Calculated properties

IrCuB in Fdd2 / HSE06 / calculated VBM–CBM gap: 0.00 eV
(11-20) UCuGe surface in P-6m2, film thickness 6.1 Å / PBEsol / calculated VBM–CBM gap: 0.00 eV
(1 0 0) ScNiAlN surface in P4/nmm, film thickness 6.6 Å / HSE06 / calculated VBM–CBM gap: 0.00 eV
(1 1 0) Ni4AgAl5 surface in P4/mmm, film thickness 8.1 Å / HSE03 / calculated VBM–CBM gap: 0.00 eV
(10-10) ZrRuAl surface in P-62m, film thickness 14.7 Å / HSE06 / calculated VBM–CBM gap: 0.00 eV
(1 1 0) NaLiZnSe2 surface in C2/m, film thickness 7.6 Å / HSE06 / calculated VBM–CBM gap: 3.16 eV
Cu2HgGeTe2S2 in Pmn21 / r2SCAN / calculated VBM–CBM gap: 0.00 eV
Ba2HgP2 in Cmc21 / M06-SX / calculated VBM–CBM gap: 1.00 eV
Ca3Mg2In2 in Immm, (001) surface, 10.5 Å film / HSE12s / calculated VBM–CBM gap: 0.00 eV
ZrSeTe in P63mc, sheet, 5 layers / LDA / calculated VBM–CBM gap: 0.00 eV
(1 0 0) Cs2AgAuCl6 surface in I4/mmm, film thickness 14.4 Å / HSE06 / calculated VBM–CBM gap: 2.12 eV
NaLi2Nb3Rh3In3 in Imm2 / BLYP / calculated VBM–CBM gap: 0.46 eV
(1 0 0) TaCo4Ga3 surface in I4/mmm, film thickness 10.2 Å / HSE06 / calculated VBM–CBM gap: 0.00 eV
(0 1 0) Rb2ZrCl4Br2 surface in C2/m, film thickness 3.6 Å / optPBE-vdW / calculated VBM–CBM gap: 3.31 eV; vs expt.: bulk Rb2ZrCl4Br2 (alloy, Fm-3m): optical gap 3.78 eV (optical band gap)
(0 1 0) CaBiO2Cl surface in P21/m, film thickness 6.1 Å / HSE06 / calculated VBM–CBM gap: 4.35 eV
SmPtSi in I41md / HSE06 / calculated VBM–CBM gap: 0.00 eV
(1 0 0) MgY4In3 surface in I4/mmm, film thickness 7.9 Å / HSE06 / calculated VBM–CBM gap: 0.00 eV
AsS2 in C2, free-standing 2D crystal, 2-layer / HSE06+D3 / calculated VBM–CBM gap: 2.99 eV
(1 1 0) MgCo3Al2 surface in P4/mmm, film thickness 4.0 Å / r2SCAN / calculated VBM–CBM gap: 0.00 eV
Pb4S2SeTe in P4mm / HSE06 / calculated VBM–CBM gap: 0.80 eV
(1 0 1) Nb3Si2 surface in P4/mbm, film thickness 6.2 Å / HSE06 / calculated VBM–CBM gap: 0.00 eV
(1 0 0) InAlBP3 surface in Pmn21, film thickness 11.1 Å / HSE06 / calculated VBM–CBM gap: 1.68 eV
YFeF6 in C2/m / HISS / calculated VBM–CBM gap: 6.36 eV
V11Mo in Immm / HSE06 / calculated VBM–CBM gap: 0.00 eV